DFT results

## Mg1 O3 Zn2 (space group P-3m1)
PBE results
a: 3.050 Å
lattice constant c: 7.447 Å
density: 5.622 g cm⁻³
mean nearest-neighbour distance: 2.145 Å
shortest Mg nearest-neighbour distance: 2.125 Å
longest Mg–neighbour distance in the first coordination sphere: 2.125 Å

## Ge1 Si3 (space group P-4m2), +1.2% biaxial strain in the (100) plane
GFN1-xTB (tight binding) results
remark: doubtful: the gap is so narrow that the bands may be crossed or inverted
calculated band gap E_g: 0.09 eV

## Hf2 O10 Zr3 (space group I4/mmm), +3.6% biaxial strain in the (001) plane, other dimensions held
MACE-MPA-0 (machine-learned potential) results
ΔE vs. the undeformed cell: 52.39 meV/atom
mean in-plane stress (negative in compression): 19.48 GPa

## zinc-blende gallium monoarsenide (space group F-43m), -1.2% biaxial strain in the (110) plane
PET-MAD-S 1.6 (machine-learned potential) results
ΔE vs. the undeformed cell: 2.995 meV/atom
mean in-plane stress (negative in compression): -1.752 GPa

## Li2GeO3 (lithium metagermanate) (space group Cmc21)
PET-MAD-S 1.6 (machine-learned potential) results
V/N: 10.5 Å³/atom
experimental value: volume 10.66 Å³/atom (diffraction)

## Pb2NiWO6 (lead nickel tungstate) (space group Fm-3m), +2% uniaxial strain along [001], other dimensions held
HSE06 results
net magnetic moment μ: 0.20 μ_B/atom

## C54 titanium disilicide (space group Fddd), -1.5% biaxial strain in the (010) plane
PBE results
V/N: 13.8 Å³/atom
experimental value: unstrained TiSi2 (Fddd): volume 14.14 Å³/atom (diffraction)

## ZnSnN2 (zinc tin nitride) (space group R-3m)
PBEsol results
remark: doubtful
CBM effective mass: 0.31 m0